First-principles data

H8N2ClF (F-43m) / r²SCAN / mean atomic volume: 7.7 Å³ per atom
CuTi2Sb3 (P-4m2) / WC / mean atomic volume: 19.2 Å³ per atom [experiment: volume = 22.18 Å³/atom (diffraction)]
BeSiN2 (Pca2_1) / r²SCAN / mean atomic volume: 8.6 Å³ per atom [experiment: BeSiN2 (Pna21): volume = 8.36 Å³/atom (diffraction)]
Pb6CdSTe6 (R3m) / PET-OMAD-S (machine-learned potential) / mean atomic volume: 31.3 Å³ per atom
C18H10Cl2O2S2 (P-1), at p = 1 GPa / PET-MAD-S 1.6+D3(BJ) (machine-learned potential) / mean atomic volume: 10.4 Å³ per atom [experiment: C18H10Cl2O2S2 (P-1) at ambient pressure: volume = 11.20 Å³/atom (130 K, diffraction)]
Ca2Cu2BiSb (P-4m2) / HISS+SOC / mean atomic volume: 23.9 Å³ per atom
HfVSb (I4/mmm), +0.5% (110) biaxial strain / BEEF-vdW / mean atomic volume: 19.6 Å³ per atom
Pt2Pd5 (C2/m) / GGA-PBEsol / mean atomic volume: 14.6 Å³ per atom
AsS2 (C2/m) / CHGNet 0.3.0+D3(BJ) (machine-learned potential) / mean atomic volume: 21.2 Å³ per atom
SnSi8C (R3m) / GGA-PBEsol / mean atomic volume: 19.2 Å³ per atom
open-framework Si (Si24) (Cmcm) / MS0 / mean atomic volume: 21.7 Å³ per atom [experiment: Si (Fd-3m): volume = 20.02 Å³/atom (298 K, diffraction)]
Co2NiGa3 (P4/mmm), -1% (001) biaxial strain / OFR2 / mean atomic volume: 11.5 Å³ per atom